Computed values

With BLYP, we obtain for sodium trititanate [P2₁/m] (remark: the highest of several in any direction) a zone-center LO phonon frequency of 894 1/cm.

As measured, Ga4GePb4S12 (P-421c) has a band gap of 2.35 eV (tetragonal, approximate). With r²SCAN0, we obtain for Ga₄GePb₄S₁₂ [P4̄2₁c] a computed minimum direct band gap of 4.20 eV.

Experiment gives KI (Fm-3m) a = 7.06 Å. Calculations on rock-salt potassium iodide with r²SCAN-L yield a unit-cell parameter a of 7.039 Å.

Measurements on Cu3SbSe4 (I-42m) find a formation enthalpy of -178 kJ/mol (at 298 K, by electromotive force measurements). Calculations on Cu3SbSe4 [I-42m] with RPBE yield a ΔEf of -0.15 eV per atom.

As measured, Tc (P63/mmc) has a = 2.735, c = 4.388 Å (hcp, 298 K). With r²SCAN+D3, we obtain for hcp technetium [P6₃/mmc] a unit-cell parameter a of 2.726 Å and a unit-cell parameter c of 4.365 Å.

Calculations on BaO₅Sm₂Zn [Pnma] with PBE+D3 yield a ΔEf of -2.88 eV per atom.

When CdGe2OS6Sr2 (P-421m) is measured, a = 9.573 Å (tetragonal). Calculations on melilite-type CdGe₂OS₆Sr₂ with r²SCAN0 yield a unit-cell parameter a of 9.638 Å and a unit-cell parameter c of 6.227 Å.

With r²SCAN+D3, we obtain for GdS₃Sc [Pnma] (remark: in its own antiferromagnetic order) a net magnetization of 0.00 μB per atom.